Simulation summary

According to SevenNet-l3i5 (machine-learned potential), Cu2Sb-type manganese aluminum germanide (#129) (-0.75% isotropic strain within the (001) plane) has a cell volume per atom of 15 Å³/atom. Measurements on unstrained MnAlGe (P4/nmm) find a volume of 15.15 Å³/atom (diffraction).

According to PET-OMAD-S (machine-learned potential), Ga3Al3As2Sb4 (P3m1) has a cell volume per atom of 27 Å³/atom.

According to r2SCAN+rVV10, Cu2Cr3VS8 (#166) has a cell volume per atom of 17 Å³/atom.

At the SOGGA level, ordered V2In0.5Al0.5C (#187) (at a pressure of 9 GPa) shows a cell volume per atom of 12 Å³/atom.